Simulation summary

crystal & space group & case & method & remark & maximum zone-center phonon frequency (no LO-TO splitting) [cm⁻¹] & expt. \\
\hline
Tl₃SbS₃ & R3m & +2.25% uniaxial deformation along [11-20], cell otherwise fixed & r2SCAN meta-GGA & without LO-TO splitting & 323 & unstrained Tl3SbS3 (R3m): highest zone-centre phonon = 326 cm⁻¹ (powder, 77 K, infrared absorption) \\
CoNiSn₂ & Pnnm & - & PET-OMat-S (machine-learned potential) & without LO-TO splitting & 241 & - \\
bismuth arsenide (BiAs) & R3m & - & PET-OMAD-S (machine-learned potential) & without LO-TO splitting & 149 & - \\
Zr₃Cu₄Ga₂ & P-62m & - & SevenNet-0 (machine-learned potential) & without LO-TO splitting & 208 & - \\
rutile germanium dioxide & P4₂/mnm & biaxially strained by -0.5% in the (001) plane & DFT (PBEsol) & without LO-TO splitting & 826 & unstrained GeO2 (rutile, P42/mnm): highest zone-centre phonon = 870 cm⁻¹ (B2g Raman) \\
ZrHfMn & Imma & - & SevenNet-0 (machine-learned potential) & without LO-TO splitting & 231 & - \\
delta-GaSe & P63mc & +1.2% biaxial strain in the (0001) plane & PBE+D3(BJ) & without LO-TO splitting & 298 & unstrained GaSe (ε, P-6m2): highest zone-centre phonon = 307.8 cm⁻¹ (298 K, A1' mode, Raman) \\
SrCa₂F₆ & I4/mmm & +2% biaxial strain parallel to (001), zero out-of-plane strain & DFT (PBE) & without LO-TO splitting & 373 & - \\
Cd₂Au & I4/mcm & - & DFT-LDA & without LO-TO splitting & 198 & - \\
Mg₂Sb & Fm-3m & - & revPBE+D3(BJ) & without LO-TO splitting & 212 & - \\
potassium tetrafluoroargentate(II) (K₂AgF₄) & I4/mmm & - & PET-MAD-S 1.6 (machine-learned potential) & without LO-TO splitting & 495 & - \\
ordered Zn₀.₅Hg₀.₅S₀.₅Se₀.₅ & R3m & - & DFT (PBEsol) & without LO-TO splitting & 295 & - \\